Simulation summary

paratellurite (TeO₂), P(O) defect, 6.25% P doping; hybrid DFT (HSE06); calculated maximum gap around the Fermi energy 1.188 eV; calculated HOMO-LUMO energy gap ΔE_HL 1.118 eV; net magnetic moment of the simulation cell (spin only) 1 μ_B; largest local magnetic moment (spin contribution) 0.499 μ_B; vs experimental value: undoped TeO2 (P41212): optical gap 3.5 eV
Al5 Co6 Ga1 (Cmmm); DFT-PBEsol; θ_D from the mean sound velocity 606.5 K
LaTlSSe (R3m), (11-20) surface, 6.4 Å film; hybrid DFT (HSE06); surface formation energy 0.63 J m⁻²
Ag, (311)-oriented film, thickness ≈ 10 Å, Al substituted for the outermost Ag; DFT-PBEsol; work function φ 4.41 eV
Pb1 Sn3 Te4 (Cmmm), Cl(Te) defect (next to 2 Pb and 4 Sn), 1-in-16 replacement; SOGGA; substitutional energy -0.19 eV
γ-GaSe (R3m), Si substituting for Se (site 2 of 2), 1 in 14; DSH (remark: doubtful); calculated maximum gap around the Fermi energy 0.895 eV; vs experimental value: undoped GaSe (R3m): band gap 2.0 eV
SrCuO6I (P312), (11-20) surface, 10.3 Å film; DFT-PBEsol (remark: doubtful); work function φ 6.26 eV
anti-B-sesquioxide-type Mg₃N₂ (100) (C2/m), film thickness 15.3 Å; HISS; conduction band minimum below the vacuum level 2.83 eV
Zr3W3N4 (C2); DFT (r2SCAN); D(E) averaged from about 0.4 eV below to about 0.4 eV above E_F 0.432 states/eV per atom
Al1 Cu3 Ti2 (P6₃/mmc); hybrid DFT (HSE06) (remark: doubtful: it includes the strain energy of another functional's geometry); formation energy per atom -0.24 eV atom⁻¹
Hf3 Se2 (I4/mmm); HSE06+D3(BJ) (remark: doubtful: it includes the strain energy of another functional's geometry); formation energy per atom -1.13 eV atom⁻¹
As2 Sc1 Ti3 (I4mm), As(Ti)[0] defect (5-fold site), 30 atoms per supercell, pure elements as reference; PET-OMat-S (machine-learned potential); formation energy 2.22 eV
Al1 Co1 Mn1 Pt1 (F-43m), Al(Mn)[0] defect, simulation box of 32 atoms; DFT (r2SCAN); D(E) averaged from about 0.4 eV below to about 0.4 eV above E_F 0.255 states/eV per atom; spin polarization near E_F 44.22 %; net magnetic moment of the simulation cell (spin only) 36.42 μ_B; largest local magnetic moment (spin contribution) 3.652 μ_B
As1 La3 Mg6 P8 Zn3 (P-62m), middle dopant–dopant configuration; DFT (r2SCAN); pair binding energy (negative = bound) -0.002 eV
Bi1 P2 Sb1 (Pm); DFT-PBEsol; cell volume per atom 23.8 Å³ per atom
Cd2 Mg1 Se1 Te2 (P3m1), V(Te)[0] defect (site 1 of 4), simulation box of 36 atoms; hybrid DFT (HSE06); calculated maximum gap around the Fermi energy 1.179 eV; calculated HOMO-LUMO energy gap ΔE_HL 1.179 eV